First-principles data

rhombohedral Cu₂TeBr₆ (space group #148) (under uniaxial strain of +1.2% in the [1-100] direction) was studied in HSE06+D3, where its lowest Γ-point phonon frequency excluding acoustic modes (imaginary reported as negative) equals 38.94 cm-1.
VRhZn (space group P4/nmm) (-3% biaxial strain in the (001) plane, other dimensions held) was studied in DFT (r2SCAN) (remark: without LO-TO splitting), where its ω_max(Γ) equals 372 cm-1.
Within PBEsol+SOC, CsGeI3 (space group R3m) is found to have a calculated bandgap energy of 0.82 eV. Measurements on it find a band gap of 1.6 eV.
Within MACE-MPA-0 (machine-learned potential), MgIn3O (space group Pm-3m) (on the lattice of MgY3O) (remark: without LO-TO splitting) is found to have an ω_max(Γ) of 123 cm-1.
Within hybrid DFT (HSE06), hexagonal Mo₃W₂C₅ (space group #187) is found to have a calculated bandgap energy of 0.00 eV.
monoclinic PtPdK₄S₄ (space group #8) was studied in DFT (r2SCAN), where its E_form equals -1.10 eV per atom.
MgCu2HfTe4 (space group I-42m) (-1% biaxial strain in the (001) plane) was studied in DFT (r2SCAN), where its lowest Γ-point phonon frequency excluding acoustic modes (imaginary reported as negative) equals 45.10 cm-1.
trigonal BeCaPH (space group #156) was studied in hybrid DFT (HSE06), where its calculated direct gap E_g,dir equals 3.063 eV and its direction-averaged hole mass m_h (harmonic mean) equals 0.437 m_0.
orthorhombic AlInAsBi (space group #25) was studied in DFT (r2SCAN), where its lowest Γ-point phonon frequency excluding acoustic modes (imaginary reported as negative) equals 48.27 cm-1.
Within PET-MAD-S 1.6 (machine-learned potential), trigonal K₆OPo₂ (space group #164) (remark: without LO-TO splitting) is found to have an ω_max(Γ) of 290 cm-1.
tetragonal Ni₂MgSi₂ (space group #139) was studied in DFT (r2SCAN), where its mean atomic volume equals 13.8 Å³ per atom.
CaMgIn2 (space group Fm-3m) was studied in hybrid DFT (HSE06), where its E_form equals -0.33 eV per atom.
Within DFT (LDA), cubic SrKP (space group #216) (remark: without LO-TO splitting) is found to have an ω_max(Γ) of 201 cm-1.
Within DFT (PBEsol), rhombohedral Ga₅PSb₄ (space group #160) (constrained to the In₅PSb₄ lattice) is found to have a DOS within ~0.2 eV of E_F of 0.083 states/eV per atom.
Within hybrid DFT (HSE06), V5Pd (space group Cmmm) (at 1.5 GPa) is found to have a calculated bandgap energy of 0.00 eV.
Within hybrid DFT (HSE06), Zr2N2S (space group P-3m1) (-1.6% uniaxial strain along [0001]) is found to have a calculated direct gap E_g,dir of 2.583 eV.
Within DFT (PBEsol), Zr4W (space group I4/m) is found to have an E_form of 0.05 eV per atom.
Within HSE12s, trigonal In₃AuPd₂ (space group #164) (remark: without LO-TO splitting) is found to have an ω_max(Γ) of 140 cm-1.
monoclinic LiSeAsS (space group #6) was studied in DFT (PBEsol), where its mean atomic volume equals 19.7 Å³ per atom.
rhombohedral Al₅P₂AsSb₂ (space group #160) (biaxially strained by -3% in the (0001) plane, cell otherwise fixed) was studied in hybrid DFT (HSE06), where its calculated bandgap energy equals 0.54 eV.
Within DFT (r2SCAN), Ca2MgSe3 (space group P-3m1) is found to have an E_form of -2.01 eV per atom.
tetragonal Ga₄PAs₂Sb (space group #111) was studied in DFT (LDA), where its C33 equals 113.8 GPa, its C44 equals 53.69 GPa, its ν (Hill average) equals 0.259, its empirically estimated Vickers hardness equals 6.407 GPa, its aggregate compressional wave velocity V_P equals 4.983 km/s and its shear sound speed (polycrystalline) equals 2.843 km/s.
KBrCl2 (space group P63/mmc) was studied in DFT (r2SCAN) (remark: doubtful), where its direction-averaged hole mass m_h (harmonic mean) equals 2.478 m_0.
Within DFT (r2SCAN), orthorhombic GaCuRhCa₂ (space group #44) (pressure: 0.5 GPa) (remark: without LO-TO splitting) is found to have an ω_max(Γ) of 233 cm-1.